Calculated properties

Q: What does MACE-MPA-0 (machine-learned potential) give for CaCeCoO$_4$ (space group Aem2, No. 39) (remark: without LO-TO splitting)?
A: The highest zone-center phonon is 525 cm⁻¹.

Task: estimate the DFT-PBEsol result for ordered Mg$_{0.75}$Zn$_{0.25}$O (space group Cmmm, No. 65) (-0.8% uniaxial deformation along [010]) (remark: without LO-TO splitting).
Answer: highest zone-center phonon 554 cm⁻¹

Q: What does PET-MAD-S 1.6 (machine-learned potential) give for In$_8$N$_5$Sb$_3$ (space group Pm, No. 6) (remark: without LO-TO splitting)?
A: The highest zone-center phonon is 646 cm⁻¹.

Task: estimate the DFT-PBEsol result for Fe$_3$Si (space group Fm-3m, No. 225) (remark: without LO-TO splitting).
Answer: highest zone-center phonon 352 cm⁻¹

Q: What does vdW-DF-cx give for CaAuAs (space group P6$_3$/mmc, No. 194) ((10-10) plane strained biaxially by +2%, remaining dimensions unchanged) (remark: without LO-TO splitting)?
A: The highest zone-center phonon is 215 cm⁻¹.

Q: What does PET-OMAD-S (machine-learned potential) give for Ba$_2$LaTaO$_6$ (space group R-3, No. 148) ((0001) plane strained biaxially by +1.5%) (remark: without LO-TO splitting)?
A: The highest zone-center phonon is 725 cm⁻¹.

In experiments on unstrained BaF2 (fluorite, Fm-3m), the highest zone-centre phonon is 240.9 cm⁻¹ (single crystal, 300 K, Raman spectroscopy).
Q: What does DFT-PBEsol give for BaF2 (space group Fm-3m) (on the lattice of SrF2) (remark: without LO-TO splitting)?
A: The highest zone-center phonon is 340 cm⁻¹.

Task: estimate the optB88-vdW result for In$_5$GaAs$_6$ (space group P-4m2, No. 115) (remark: without LO-TO splitting).
Answer: highest zone-center phonon 254 cm⁻¹

Q: What does MACE-MPA-0 (machine-learned potential) give for HfSe$_2$ (space group I-42d, No. 122) (remark: without LO-TO splitting)?
A: The highest zone-center phonon is 221 cm⁻¹.

Task: estimate the DFT-r2SCAN result for SnSi$_2$Ge$_3$ (space group Imm2, No. 44) (-0.5% uniaxial deformation along [001]) (remark: without LO-TO splitting).
Answer: highest zone-center phonon 406 cm⁻¹

Task: estimate the PET-OMat-S (machine-learned potential) result for SbAlPAs (space group Pmn2$_1$, No. 31) (remark: without LO-TO splitting).
Answer: highest zone-center phonon 437 cm⁻¹

Q: What does SevenNet-l3i5 (machine-learned potential) give for LaLuF$_6$ (space group P2/m, No. 10) (constrained to the YLuF$_6$ lattice) (remark: without LO-TO splitting)?
A: The highest zone-center phonon is 519 cm⁻¹.